In the lab, CuInTe2 (I-42d) shows a Young's modulus of 64 GPa (chalcopyrite, ultrasound). PET-OMAD-S (machine-learned potential) predicts that chalcopyrite CuInTe₂ has a G_Hill of 18.19 GPa, a Young's modulus (Voigt–Reuss–Hill average) of 48.50 GPa, a c11 of 62.56 GPa, a c12 of 41.17 GPa, a c13 of 41.40 GPa and a c33 of 63.31 GPa.
Experiment gives LiI (Fm-3m) at ambient pressure a volume of 27.00 Å³/atom (diffraction). GGA-PBEsol gives LiI (space group Fm3̄m) (at 1 gigapascals) an average volume per atom of 24.7 Å^3/atom.
AM05 predicts that AlPSe₄ (space group I4̄) has a theoretical VBM–CBM gap of 1.09 eV.
As measured, LiNbO3 (R3c) at ambient pressure has a C33 of 243 GPa (single crystal, constant electric field), a C44 of 60 GPa (single crystal), a longitudinal speed of sound of 6570 m/s, or 6.57 km/s, a transverse speed of sound of 3600 m/s (single crystal, quasi-shear wave, about 5 deg from Z axis in Y-Z plane) and a Debye temperature of 572.2 K (298 K, from elastic constants, Hill average from single-crystal elastic constants, ultrasonic pulse). As measured, LiNbO3 (trigonal, R3c) at ambient pressure has a Poisson's ratio of 0.258 (single crystal, 293 K, Hill average of single-crystal constants, adiabatic, resonance). GGA-PBEsol gives ferroelectric LiNbO₃ (space group R3c) (at 8 gigapascals) a c33 of 272.3 GPa, a c44 of 77.94 GPa, a Poisson's ratio νH in the Hill approximation of 0.280, a longitudinal sound speed in the polycrystalline material of 7.171 km/s, a transverse acoustic velocity vT in polycrystalline form of 3.964 km/s and an elastic Debye temperature θD of 612.4 K.